Calculated properties

Co3MnHf2 in No. 166, -1.5% biaxial strain in (0001), no Poisson relaxation | DFT-HSE06 | computed Eg: 0.0 eV
InLaGeN2O2 in No. 156, lattice parameters set to LaYGeN2O2 values | DFT-r2SCAN | computed Eg: 1.1 eV
KAsS3 in No. 71 | M06-SX | computed Eg: 2.8 eV
8H-ZnS in P63mc | r2SCAN+D4 | computed Eg: 2.6 eV; vs experimental value: band gap = 3.83 eV (8H)
TiZr2S4Se2 in No. 156 | HSE06+D3 | computed Eg: 0.8 eV
Cr2CoSe4 in No. 12, biaxially strained by +3% in the (001) plane | DFT-HSE06 | computed Eg: 0.0 eV
stannite Cu2CdSnS4 in I-42m, +0.5% uniaxial strain along [110] | DFT-r2SCAN | computed Eg: 0.3 eV; vs experimental value: unstrained Cu2CdSnS4 (stannite, I-42m): band gap = 1.24 eV (300 K, direct, average or recommended value)
GaRh3C in No. 221 | DFT-HSE06 | computed Eg: 0.0 eV
C5H5NO in No. 92, external pressure of 4 GPa | r2SCAN+rVV10 | computed Eg: 3.4 eV
Pb4CdS4Se in No. 160 | DFT-PBEsol | computed Eg: 0.4 eV
Cu2Ir4TiZr in No. 123, +2% biaxial strain in (100), no Poisson relaxation | DFT-PBEsol | computed Eg: 0.0 eV
CuNi2 in No. 164, biaxially strained by +1.5% in the (0001) plane | r2SCAN-L | computed Eg: 0.0 eV
Sn3Ti2S5Se5 in No. 8, biaxially strained by +3% in the (001) plane | rev-vdW-DF2 (remark: doubtful: the gap is so narrow that the bands may be crossed or inverted) | computed Eg: 0.0 eV
C6F4S4 in No. 14 | GW (G₀W₀@r2SCAN) | computed Eg: 3.0 eV
SnInCu6 in No. 187 | DFT-PBEsol | computed Eg: 0.0 eV
magnesium tantalate in No. 136, uniaxial [110] strain of +3% | rev-vdW-DF2 | computed Eg: 2.9 eV; vs experimental value: unstrained MgTa2O6 (P42/mnm): band gap = 4.28 eV (absorption edge in optical transmission)
BaGe3O4 in P-62c | DFT-HSE06 | computed Eg: 3.1 eV
MnCr3Se8 in No. 166, -4.5% biaxial strain in (0001), no Poisson relaxation | r2SCAN+rVV10 | computed Eg: 0.0 eV
CsPbBr3 in P4/mbm, -1% uniaxial strain along [100] | r2SCANh | computed Eg: 2.7 eV
dinickel silicide in No. 225 | DFT-HSE06 | computed Eg: 0.0 eV; vs experimental value: Ni2Si (Pnma): band gap = 0 eV (metallic, no gap)
AlGa4In3N8 in No. 6 | evGW0@r2SCAN | computed Eg: 1.8 eV
C4H6As10 in No. 14 | rVV10 | computed Eg: 0.2 eV
Pb3GeO8 in No. 3, -4.5% biaxial strain in (001), no Poisson relaxation | LAK | computed Eg: 0.5 eV
Mg2Sn2PbTe5 in No. 107, uniaxial [110] strain of +3% | M06-SX | computed Eg: 1.0 eV
Sc2BaS4O12 in No. 2, lattice parameters set to BaSc2Se4O12 values | mBJ | computed Eg: 4.7 eV
Sn2BiNbO6 in R3, +4.5% uniaxial strain along [11-20] | evGW@r2SCAN | computed Eg: 3.5 eV
Sr3Sb2O8 in R-3m, -2% biaxial strain in the (0001) plane | DFT-HSE06 | computed Eg: 4.5 eV
Cd4Te3Se in No. 215, biaxially strained by +0.8% in the (001) plane | B3LYP | computed Eg: 1.6 eV
Al3In5Ba2 in No. 115, biaxially strained by -0.75% in the (001) plane | DFT-r2SCAN | computed Eg: 0.0 eV
PbPtO4 in I41md | DFT-HSE06 | computed Eg: 2.0 eV
Al3InP2SbAs in No. 8, biaxially strained by -2% in the (100) plane | DFT-r2SCAN | computed Eg: 1.2 eV
Fe2CuSi in No. 225 | PBEsol+DMFT | computed Eg: 0.0 eV